First-principles data

r2SCAN run on CsYAu4 in P6/mmm finished: V/N = 28 A^3/atom
r2SCAN+rVV10 run on CdI2-type MgI2 in P-3m1 finished: V/N = 34 A^3/atom; vs experiment: volume = 34.18 Å³/atom (150 K, diffraction)
PBEsol run on DyFeSi in P4/nmm finished: V/N = 17 A^3/atom
r2SCAN run on NiCuAl3 in P3m1 finished: V/N = 14 A^3/atom
r2SCAN run on YZr2C2 in R3m finished: V/N = 17 A^3/atom
r2SCAN run on double perovskite Ba2ScSbO6 finished: V/N = 14 A^3/atom
r2SCAN run on inverse spinel Mg2SnO4 in Imma finished: V/N = 12 A^3/atom
r2SCAN run on K3GaO3 in C2/m finished: V/N = 18 A^3/atom
HSE06+D3 run on ZrS2Cl2 in C2/m finished: V/N = 22 A^3/atom
PBE run on Cu3ZnTe4 in P-3m1 finished: V/N = 28 A^3/atom
r2SCAN+rVV10 run on K2HfI6 in R-3 finished: V/N = 41 A^3/atom
r2SCAN run on Li3Mg2BiTe2 in I-4m2 finished: V/N = 28 A^3/atom
r2SCAN+rVV10 run on Ba3NiRh in P-6m2 finished: V/N = 38 A^3/atom
r2SCAN run on MnGa4 in Im-3m, spin-paired calculation finished: V/N = 17 A^3/atom
r2SCAN run on MnCo5Ge2 in P4/mmm finished: V/N = 11 A^3/atom
optB86b-vdW run on ZrBr in R-3m finished: V/N = 25 A^3/atom; vs experiment: volume = 24.86 Å³/atom (diffraction)